Computed values

Task: estimate the DFT (r2SCAN) result for AgCuAl₂Se₄ in I4̄.
Answer: bulk modulus 65 GPa

Task: estimate the DFT (r2SCAN) result for NaAu₄Ga₂ in P2₁/c.
Answer: bulk modulus 88 GPa

Q: What does DFT (r2SCAN) give for Ba₄Nb₃O₁₀ in I4/mmm?
A: The bulk modulus is 149 GPa.

Q: What does DFT (r2SCAN) give for Ge2N3H in Cmc21?
A: The bulk modulus is 73 GPa.

Q: What does DFT (r2SCAN) give for CdInSbTe in R3m?
A: The bulk modulus is 42 GPa.

Task: estimate the DFT (r2SCAN) result for HfVIr in Imma.
Answer: bulk modulus 227 GPa

Task: estimate the DFT (r2SCAN) result for Nb3Sb2Te5 in I-43m.
Answer: bulk modulus 98 GPa

Q: What does DFT (r2SCAN) give for pentavanadium octasulfide in C2/m?
A: The bulk modulus is 71 GPa.

Measurements on HfC (Fm-3m) find a bulk modulus of 242 GPa (B1 NaCl, 298 K).
Task: estimate the DFT (PBEsol) result for rocksalt hafnium carbide in Fm3̄m.
Answer: bulk modulus 249 GPa

Q: What does DFT (r2SCAN) give for nickel orthoborate kotoite?
A: The bulk modulus is 170 GPa.

Q: What does DFT (r2SCAN) give for SrTl₇ in Fm3̄m?
A: The bulk modulus is 33 GPa.

Q: What does DFT (r2SCAN) give for Pt2AuZn4 in Cmmm?
A: The bulk modulus is 145 GPa.

Task: estimate the DFT (r2SCAN) result for BaSn2 in P-3m1.
Answer: bulk modulus 37 GPa

In experiments on Mo3Pd2N (P4132), the bulk modulus is 333 GPa (cubic, 300 K, high-pressure powder XRD in diamond-anvil cell).
Q: What does DFT (r2SCAN) give for filled beta-Mn-type Mo₃Pd₂N?
A: The bulk modulus is 287 GPa.

Q: What does DFT (r2SCAN) give for GdZn₃N₃ in P6₃/mmc?
A: The bulk modulus is 153 GPa.

Task: estimate the DFT (r2SCAN) result for Cr₅SiB₂ in I4/mcm.
Answer: bulk modulus 165 GPa

Q: What does DFT (r2SCAN) give for Fe₄AlGe in F4̄3m?
A: The bulk modulus is 116 GPa.

Q: What does DFT (r2SCAN) give for Mn5Sn7 in I4mm?
A: The bulk modulus is 54 GPa.

Q: What does DFT (r2SCAN) give for stannite-type copper zinc silicon sulfide?
A: The bulk modulus is 88 GPa.

Q: What does r2SCAN+U give for Nb₄VO₁₂ in P1?
A: The bulk modulus is 90 GPa.

Q: What does DFT (r2SCAN) give for Bi₁₂WO₂₀ in I23?
A: The bulk modulus is 45 GPa.

Task: estimate the DFT (r2SCAN) result for Be₂PbGeAs₄ in I4̄.
Answer: bulk modulus 68 GPa

Q: What does DFT (PBEsol) give for NbIrGe in Pnma?
A: The bulk modulus is 245 GPa.

Task: estimate the DFT (r2SCAN) result for Zr₂CO in R3̄m.
Answer: bulk modulus 209 GPa